When InAl3Bi4 in P3m1 is calculated with PBEsol, the shear modulus (Hill average) is 19.23 GPa, the Young's modulus (Hill average) is 49.92 GPa, the elastic constant C11 is 68.54 GPa, the elastic constant C12 is 30.73 GPa, the elastic constant C13 is 22.58 GPa and the elastic constant C33 is 82.39 GPa.
We ran TASK on Cd5S2Se3 in I-4m2 and found that its computed band gap is 2.2 eV.
We ran PBEsol on YScInN3 in P3m1 and found that its static dielectric constant is 45.
We ran r2SCAN on LaYCu2S4 in P-3m1 (-0.75% biaxial strain in the (11-20) plane) and found that its volume is 27 Å³ per atom.
When VPtNi in P-6m2 is calculated with HSE06, the formation energy is -0.4 eV per atom.
We ran HSE06 on MoO3 in P4/ncc and found that its computed band gap is 1.4 eV. As measured, MoO3 (orthorhombic alpha-MoO3, Pnma) has a band gap of 3.2 eV.
When CoNi2Zn3 in P4/mmm is calculated with r2SCAN, the density is 8.985 g/cm³, the mean distance to the nearest neighbour is 2.455 Å, the lattice constant a is 2.855 Å, the lattice constant c is 8.444 Å and the mean distance from the Zn site to its first shell of neighbours is 2.539 Å.
We ran PET-OMAD-S (machine-learned potential) on LiAg2Al3Te6 in P31m and found that its bulk modulus is 48 GPa.
We ran PBEsol on MnO2 in Pnnm and found that its magnetic moment is 0.0 μB per atom.
When TiTa4 in R-3m (under biaxial strain of -3.6% in the (0001) plane) is calculated with EAM (force field), the volume is 17 Å³ per atom.
When CaTeF6 in Fm-3m is calculated with WC, the formation energy is -2.7 eV per atom.
We ran PET-OMat-S (machine-learned potential) on GeSi3C6 in Cm (at 10 gigapascals) and found that its volume is 9 Å³ per atom.
When Zr2TiS5Se in Cm is calculated with r2SCAN, the hole mass (harmonic mean over directions) is 0.434 m_e.
When TaRhNi2 in I4/mmm is calculated with MACE-MPA-0 (machine-learned potential) (remark: without LO-TO splitting), the highest zone-center phonon is 200 cm⁻¹.
When In3Ga3N5As in P3m1 is calculated with PET-OMat-S (machine-learned potential), the lowest optical phonon at the zone centre (negative if imaginary) is 22.71 cm⁻¹.
When Zn3HgS3Se in Amm2 is calculated with r2SCAN0, the volume is 22 Å³ per atom.
When MgAl2Si2 in P-3m1 is calculated with PBEsol, the lattice constant a is 4.060 Å, the lattice constant c is 6.596 Å, the density is 2.371 g/cm³ and the mean distance to the nearest neighbour is 2.555 Å. In experiments on MgAl2Si2 (P-3m1), a = 4.05, c = 6.74 Å (nanostructure).
We ran r2SCAN on CaRh2Ge2 in I4/mmm and found that its resistivity times mean free path, ρλ (along c) is 14.54 10⁻¹⁶ Ω m².
We ran PBEsol on HSE06 bands+SOC on wurtzite BP (under biaxial strain of -3% in the (0001) plane) (remark: doubtful) and found that its electron mobility at 300 K (mean over directions) is 3602 cm²/(V s), its electron mobility at 300 K (in the strained plane, on average) is 2942 cm²/(V s), its electron mobility at 300 K (normal to the strained plane) is 4922 cm²/(V s), its hole mobility at 300 K (mean over directions) is 2002 cm²/(V s) and its hole mobility at 300 K (in the strained plane, on average) is 2214 cm²/(V s). In experiments on unstrained BP (F-43m), the electron mobility is 120 cm²/(V s) (300 K, drift mobility, purest material) and the hole mobility is 70 cm²/(V s) (300 K).
When SnGe3C2 in P3m1 is calculated with r2SCAN, the volume is 17 Å³ per atom.
When AlGaN2 in R3m (ε_biax = +1.6% in the (0001) plane, all other strains zero) is calculated with HSE06, the computed band gap is 3.7 eV.
We ran MACE-MPA-0 (machine-learned potential) on Ti6Ga2C in Fm-3m (remark: without LO-TO splitting) and found that its highest zone-center phonon is 518 cm⁻¹.
We ran r2SCAN-L on CaLaAgCu in F-43m and found that its volume is 25 Å³ per atom.
We ran LDA on LiScAuAl in F-43m and found that its formation energy is -0.7 eV per atom.
When Au3Li in P4/mmm is calculated with PBEsol (remark: without LO-TO splitting), the highest zone-center phonon is 392 cm⁻¹.
We ran vdW-DF2 on Ta3Hg in Pm-3n and found that its density of states within about 0.2 eV of the Fermi level is 1.655 states/eV per atom.
We ran vdW-DF-cx on cubic perovskite BaNbO3 in Pm-3m and found that its volume is 14 Å³ per atom. As measured, it has a volume of 13.18 Å³/atom (diffraction).
We ran LDA on Rb2AsBr5 in I4mm and found that its formation energy is -1.5 eV per atom.
We ran r2SCAN+rVV10 on ScNbRu4 in F-43m and found that its formation energy is -0.2 eV per atom.
We ran rVV10 on Ga2SeS in P3m1 (uniaxial strain ε = +1% along [1-100]) and found that its lowest optical phonon at the zone centre (negative if imaginary) is 20.78 cm⁻¹.
We ran LDA on Sc2Se3 in C2/m and found that its volume is 23 Å³ per atom.
When TaTiSi in P-62m is calculated with BLYP, the computed band gap is 0.0 eV.